Within CHGNet 0.3.0 (machine-learned potential), cubic In1 Y2 Zn1 (space group Fm-3m) (+0.5% equibiaxial strain in (110)) is found to have an average volume per atom of 25.2 A^3/atom.
trigonal Se8 Sn1 Ta2 W1 (space group P3m1) was studied in rSCAN, where its N(E) within ~0.4 eV of EF equals 0.417 states/eV per atom.
Experimentally, unstrained Se (chain-structured selenium, P3121) has a highest zone-centre phonon of 236 cm⁻¹ (powder, Raman spectroscopy). Within r2SCAN+D3(BJ), trigonal elemental selenium (space group P3_121) (uniaxial strain ∥ [0001]: +3%) (remark: without LO-TO splitting) is found to have a highest-frequency Γ mode without LO–TO splitting of 227 cm^-1.
cubic Fe1 Ga1 Hf1 Ir1 (space group F-43m) was studied in HISS, where its theoretical band gap Eg equals 1.63 eV.
Within MEAM (force field), L12 FePd3 (space group Pm-3m) (pressurized to 7.5 GPa) is found to have an average volume per atom of 13.7 A^3/atom.
Within DFT-PBEsol, monoclinic Cl1 H1 K2 O1 (space group P2_1/m) is found to have a lowest optical phonon frequency at Γ (imaginary shown as negative) of 57.38 cm^-1, a mean clamped-ion dielectric constant of 2.429 and a n_avg (long-wavelength limit, mean over directions) of 1.558.
Within PET-OMat-S (machine-learned potential), orthorhombic Ba1 Mg2 S3 (space group Immm) is found to have an E_form of -1.63 eV atom⁻¹.
Within vdW-DF, orthorhombic ordered AlP0.2As0.6Sb0.2 (space group Imm2) (remark: doubtful: it includes the strain energy of another functional's geometry) is found to have an E_form of -0.55 eV atom⁻¹.
trigonal ordered Cd0.5Hg0.5S (space group P3m1) (+1.2% equibiaxial strain in (0001)) was studied in DFT-PBEsol, where its theoretical minimum vertical band gap equals 0.150 eV.
monoclinic Ag1 Ba2 Cd2 Cu1 S5 (space group Cm) (+1.5% equibiaxial strain in (001)) was studied in MACE-MPA-0+D3(BJ) (machine-learned potential), where its lowest optical phonon frequency at Γ (imaginary shown as negative) equals 41.23 cm^-1.
tetragonal Ti4 W1 Zn3 (space group P4/mmm) was studied in rMS-RPBEl, where its theoretical band gap Eg equals 0.00 eV.
Within DFT-PBEsol, cubic Rh1 Ti1 Zn6 (space group Fm-3m) is found to have an E_form of -0.18 eV atom⁻¹.